Computed values

## Ag2MgSiS4 (I-42m)
hybrid DFT (HSE06) results
computed band gap: 2.63 eV

## Sr2Hf3S8 (C2/m)
hybrid DFT (HSE06) results
computed band gap: 2.59 eV

## MnCoGe2 (P2_1/m)
DFT (r2SCAN) results
computed band gap: 0.00 eV

## Ba4PbC3 (C2/m)
DFT (r2SCAN) results
computed band gap: 0.35 eV

## Fe7Al27N34 (C222)
hybrid DFT (HSE06) results
computed band gap: 2.16 eV

## Cs3RbPb2Sn2 (Ibca)
hybrid DFT (HSE06) results
computed band gap: 0.93 eV

## Cu3MgGe4O12 (Pmma)
r2SCAN+U results
computed band gap: 2.63 eV

## CoMn2S3 (Cc)
r2SCAN+rVV10 results
computed band gap: 1.07 eV

## Gd2RuO5 (C2/m)
r2SCAN+rVV10 results
computed band gap: 0.06 eV

## CaCdVO3Te (P2_1)
r2SCAN+rVV10 results
computed band gap: 0.00 eV

## CaSnP2 (I-42d)
hybrid DFT (HSE06) results
computed band gap: 1.95 eV

## MoS3 (R-3)
hybrid DFT (HSE06) results
computed band gap: 0.84 eV

## Mn2MoO6 (Pbcn)
hybrid DFT (HSE06) results
computed band gap: 0.00 eV

## BaSiBi (C2/m)
DFT (r2SCAN) results
computed band gap: 0.00 eV

## VBe2 (Fd-3m)
DFT (r2SCAN) results
computed band gap: 0.00 eV

## MgZnS2 (I-42d)
r2SCANh results
computed band gap: 4.02 eV

## Be2AlPN4 (Pnma)
DFT (r2SCAN) results
computed band gap: 5.85 eV

## SnNbSe4 (C2/m)
r2SCAN+rVV10 results
computed band gap: 0.00 eV

## Ac4AgGeP3 (R3m)
r2SCAN+rVV10 results
computed band gap: 0.00 eV

## ZnAl2Se4 (Fd-3m)
DD-r2SCANH with spin-orbit coupling results
computed band gap: 2.75 eV
expt.: ZnAl2Se4 (I-4): band gap 3.5 eV (single crystal, 298 K)

## Sr3La2As4 (P2_1/m)
DFT (r2SCAN) results
computed band gap: 0.25 eV

## PbHg2F6 (P321)
DFT (r2SCAN) results
computed band gap: 1.98 eV

## RuAl2Si (I-4)
DFT (r2SCAN) results
computed band gap: 0.00 eV

## SrIrO4 (Pbcm)
hybrid DFT (HSE06) results
computed band gap: 1.20 eV

## Sb2Te2S (R-3m)
hybrid DFT (HSE06) results
computed band gap: 0.46 eV

## Sc2RuAl (Fm-3m)
DFT (r2SCAN) results
computed band gap: 0.00 eV

## CsCuHfS3 (Pnma)
DFT (r2SCAN) results
computed band gap: 0.81 eV
expt.: CsCuHfS3 (Cmcm): band gap 1.7 eV (powder, diffuse reflectance)

## Cs4PH2I3 (Fmm2)
DFT (r2SCAN) results
computed band gap: 2.70 eV

## Al2SnAs2 (R-3m)
r2SCAN+rVV10 results
computed band gap: 0.00 eV

## Y2CdS4 (I-4m2)
DFT (r2SCAN) results
computed band gap: 1.12 eV

## Y3NiO6 (P21/c)
r2SCAN+U results
computed band gap: 0.86 eV

## K3Ag3As2 (R-3m)
hybrid DFT (HSE06) results
computed band gap: 1.63 eV